Computed values

InCrF6 in R-3 / r2SCAN+U / calculated density: 4.46 g/cm³ / energy relative to competing phases: -3 meV/atom
RbTaO2(SeO4) in Aem2 / r2SCAN / cell volume per atom: 16.9 Å³/atom
Ba2SnAs2Se6 in P-3 / r2SCAN / calculated density: 4.84 g/cm³ / energy relative to competing phases: 59 meV/atom / atomisation energy per atom: 3.59 eV/atom
MnCr2O5 in C2/c / r2SCAN / calculated bandgap: 0.57 eV
Hf2ReIr in Fm-3m / r2SCAN / calculated bandgap: 0.00 eV
BaMg(CO3)2 in R-3c / r2SCAN / B_0: 75 GPa [observed: bulk modulus 66.2 GPa (single crystal, single-crystal X-ray diffraction in a diamond-anvil cell)]
BaSbBr in Pnma / vdW-DF3-opt2 / magnetic moment per atom: 0.00 μB/atom
Cs3Fe2W9O30 in Cm / r2SCAN+U (remark: the magnetic order is undecided) / maximum magnetic moment on an individual atom: 3.91 μB / saturation magnetization: 0.12 T / FM stabilisation energy against the most favourable competing order: -4 meV per magnetic atom
Ra2AcTaO6 in I4/m / r2SCAN / calculated density: 9.15 g/cm³ / energy relative to competing phases: -16 meV/atom / atomisation energy per atom: 6.41 eV/atom
NaMoO3 in P-1 / r2SCAN+U / calculated bandgap: 1.55 eV
NaV2O4 in P21/m / r2SCAN / maximum magnetic moment on an individual atom: 1.18 μB / saturation magnetization: 0.42 T / FM stabilisation energy against the most favourable competing order: 4 meV per magnetic atom
VCrNiAl7 in I4/mmm, NM calculation / r2SCAN / formation energy per atom: -0.28 eV/atom
LuRhBi in P-62m / r2SCAN / calculated density: 12.58 g/cm³ / energy relative to competing phases: -25 meV/atom / atomisation energy per atom: 4.77 eV/atom / electronic density of states at the Fermi level N(E_F): 0.51 per eV per atom
Si2H5Cl2 in P1 / r2SCAN+D4 / formation energy per atom: -0.40 eV/atom
KCdScTe3 in R3m / HSE06 / magnetic moment per atom: 0.00 μB/atom
LiHf2AsS3 in P-1 / r2SCAN / formation energy per atom: -1.53 eV/atom
ZnNiO2 in I41/amd / r2SCAN / maximum magnetic moment on an individual atom: 1.59 μB / saturation magnetization: 0.00 T / FM stabilisation energy against the most favourable competing order: -120 meV per magnetic atom
MnFe2O4 in Imma / PBE+U / maximum magnetic moment on an individual atom: 4.12 μB / saturation magnetization: 0.73 T / FM stabilisation energy against the most favourable competing order: -296 meV per magnetic atom [observed: MnFe2O4 (spinel, Fd-3m): ordered moment 4.6 μB (for Mn, 4.2 K, tetrahedral A-site average, about 81% Mn, rest Fe, neutron diffraction), saturation magnetisation 0.513 T]
RaThBr6 in C2/c / r2SCAN+rVV10 / cell volume per atom: 37.3 Å³/atom
TlVHBr2 in Pmn21 / r2SCAN+U+rVV10 / cell volume per atom: 25.3 Å³/atom
CaY2Se4 in Cmmm / r2SCAN+rVV10 / calculated direct gap E_g^dir: 0.48 eV
La2Pd2Pb in P4/mbm / r2SCAN+rVV10 / shear modulus: 29 GPa / Young modulus: 79 GPa
CsTa(PO4)2 in R-3 / r2SCAN / formation energy per atom: -2.68 eV/atom
BaMg3Se4 in I-42m / HSEsol / formation energy per atom: -1.54 eV/atom
LiAg5I6 in P3m1 / HSE06 / calculated bandgap: 2.72 eV
pyrargyrite (Ag3SbS3) in R3c / PBE / calculated direct gap E_g^dir: 1.52 eV
Y2Ni2In in Immm / r2SCAN / formation energy per atom: -0.49 eV/atom
Li2HfVO4 in P-1 / r2SCAN / calculated bandgap: 1.72 eV
HfOsAs in P-62m, compare: mixture / RPBE / V_0 (RPBE): 16.81 Å³/atom / energy of formation E_f at the RPBE level: -0.481 eV/atom
MgC2O4 in P21/c / r2SCAN / calculated bandgap: 4.01 eV
Ho3Pt4Si4 in Immm / PBE / calculated density: 11.82 g/cm³ / energy relative to competing phases: 45 meV/atom / electronic density of states at the Fermi level N(E_F): 0.37 per eV per atom
GdTa5Os4 in P4/m / r2SCAN / maximum magnetic moment on an individual atom: 7.03 μB / saturation magnetization: 0.00 T / abs(P(E_F)): 0.0 % / FM stabilisation energy against the most favourable competing order: -1 meV per magnetic atom